DFT results

We ran DFT (LDA) on trigonal GST124 and found that its volume is 29.3 Å³ per atom.
Measurements on unstrained K2SiF6 (Fm-3m) find a volume of 14.47 Å³/atom (diffraction). We ran PET-OMat-S (machine-learned potential) on cubic potassium hexafluorosilicate [Fm-3m] (+1% biaxial strain in the (001) plane) and found that its volume is 15.8 Å³ per atom.
When Hf3NbO8 [Amm2] (-3% uniaxial strain along [010]) is calculated with PET-OMat-S (machine-learned potential), the volume is 11.1 Å³ per atom.
We ran MACE-MPA-0 (machine-learned potential) on SnGe₅ [P3m1] (at 1.5 GPa) and found that its volume is 24.7 Å³ per atom.
Experiment gives TiC (Fm-3m) a volume of 10.13 Å³/atom (diffraction). We ran revTPSS on titanium carbide [P6₃mc] and found that its volume is 11.7 Å³ per atom.
We ran CHGNet 0.3.0 (machine-learned potential) on TiMoN₂ [P-6m2] (+0.8% biaxial strain in the (0001) plane) and found that its volume is 10.1 Å³ per atom.
Experimentally, InSb (F-43m) has a volume of 34.12 Å³/atom (diffraction). We ran CHGNet 0.3.0 (machine-learned potential) on wurtzite indium antimonide and found that its volume is 36.6 Å³ per atom.
We ran SevenNet-l3i5 (machine-learned potential) on KScZr₂O₆ [I-42m] (at 4.5 GPa) and found that its volume is 12.9 Å³ per atom.
We ran LAK on MgBa2TeO6 [Fm-3m] and found that its volume is 13.7 Å³ per atom.
We ran DFT-PBEsol on PbSbAsO6 [P312] (+1.2% biaxial strain in the (0001) plane) and found that its volume is 14.0 Å³ per atom.
We ran PBE+D3(BJ) on Si₂CGe [P-4m2] (-2% biaxial strain in the (001) plane) and found that its volume is 14.6 Å³ per atom.
We ran DFT-PBE on Cu2In5 [I4/mmm] (at 8 GPa) and found that its volume is 19.4 Å³ per atom.